Formula & Symmetry & System & Theory & Remark & Result & measured \\
\hline
NiCsI$_{3}$ & P6$_{3}$/mmc & (10-10)-oriented surface, t$_{film}$ = 13.7 Å & HSE06 & not the ground state & surface energy 0.1 J/m² & - \\
SnBa$_{3}$N & P6$_{3}$/mmc & neutral tin vacancy, 30-atom cell, μ$_{i}$ = μ$_{i}$(pure element) & r2SCAN+rVV10 & - & formation energy 1.1 eV & - \\
In$_{2}$ZnSr$_{2}$ & C2/m & neutral zinc vacancy, 30-atom cell, μ$_{i}$ = μ$_{i}$(pure element) & MACE-MPA-0 (machine-learned potential) & - & formation energy 1.0 eV & - \\
Zn$_{4}$Sc$_{2}$YMg & R-3m & (10-10)-oriented surface, t$_{film}$ = 5.4 Å & HSE06 & - & density of states within about 0.2 eV of the Fermi level 0.578 states/eV per atom & - \\
NiNbGe & Pnma & (010)-oriented surface, t$_{film}$ = 7.5 Å & PBEsol & - & surface energy 2.6 J/m² & - \\
Zr3V2Ag & P4/mmm & - & PBEsol & - & volume 18 Å³ per atom & - \\
AlCo$_{3}$Sc$_{2}$ & P6$_{3}$/mmc & - & HSE06 & doubtful: it includes the strain energy of another functional's geometry & formation energy -0.1 eV per atom & - \\
TaZrCrC$_{3}$ & Imm2 & - & PBEsol & - & lowest optical phonon at the zone centre (negative if imaginary) 135.9 cm⁻¹ & - \\
CuIr$_{2}$Ta & I4/mmm & neutral tantalum antisite on the copper site, 32-atom supercell & r²SCAN & - & density of states within about 0.4 eV of the Fermi level 0.428 states/eV per atom & - \\
Zn$_{2}$Hg$_{2}$STe$_{3}$ & Cm & (010)-oriented surface, t$_{film}$ = 10.8 Å & SevenNet-l3i5 (machine-learned potential) & - & surface energy 0.1 J/m² & - \\
Mn$_{3}$Co$_{2}$O$_{8}$ & C2/m & neutral manganese vacancy (site 1 of 2), 26-atom supercell & HLE16 & - & net spin moment of the cell 0.997 μB; largest spin moment on one atom 3.588 μB & - \\
Ag3AsS4 & Pmn21 & (100) surface, 11.6 Å film & MS0 & doubtful: it includes the strain energy of another functional's geometry & surface energy 0.2 J/m² & - \\
AlPd$_{4}$Sc$_{5}$ & - & (101) slab, around 10 Å thick, {510} surface in the parent cubic setting, substitutional Rh on the outermost Pd sites & PBEsol & - & work function 3.7 eV & - \\
Ni$_{3}$CoB$_{2}$ & Fmm2 & - & r²SCAN & - & density of states within about 0.4 eV of the Fermi level 0.686 states/eV per atom; spin polarisation near the Fermi level -28.80 %; largest spin moment on one atom 1.309 μB & - \\
Fr$_{5}$HF$_{4}$ & I4/m & (110)-oriented surface, t$_{film}$ = 13.7 Å & r²SCAN & - & surface energy 0.2 J/m² & - \\
(010)-oriented orthorhombic RhCoCuAl3 surface & Amm2, no. 38 & 4.1 Å thick film & r²SCAN & - & surface energy 1.8 J/m² & - \\
Al$_{2}$W$_{5}$C$_{3}$ & R-3m & tungsten-site rhenium (site 3 of 3), 1 of 20 replaced & HSE06 & doubtful: the cells may differ in a second way, such as a distortion that only some of them made, so their differences needn't come from the stated change & substitution energy -0.2 eV & - \\
FeCuI$_{4}$ & C2 & neutral copper vacancy, 36-atom supercell & HSE06 & - & calculated widest gap near the Fermi level 1.568 eV; net spin moment of the cell 1 μB; largest spin moment on one atom 3.771 μB & - \\
B$_{3}$NPAs & Cm & - & HISS & - & density of states within about 0.4 eV of the Fermi level 0.026 states/eV per atom & - \\
wolframite-type gallium tantalate & - & tantalum-site palladium, 1 of 4 replaced & r²SCAN & - & net spin moment of the cell 1 μB; largest spin moment on one atom 0.261 μB & - \\
Ba3GeO & Pnma & (001) surface, 14.9 Å film & HSE06 & - & calculated band gap 0.4 eV & Ba3GeO (Pnma): optical gap 0.58 eV (at an unstated temperature, by diffuse reflectance, on a polycrystal) \\
ZnTi$_{4}$ & I4/mmm & - & LDA & - & density of states within about 0.4 eV of the Fermi level 1.280 states/eV per atom & - \\
SnInMg$_{2}$Sr & I4mm & (100)-oriented surface, t$_{film}$ = 7.0 Å & PBEsol & - & density of states within about 0.2 eV of the Fermi level 0.483 states/eV per atom & - \\
Mg$_{2}$BaS$_{3}$ & Immm & - & GW (G₀W₀@r2SCAN) & - & calculated widest gap near the Fermi level 3.442 eV; calculated gap between filled and empty levels 3.442 eV & - \\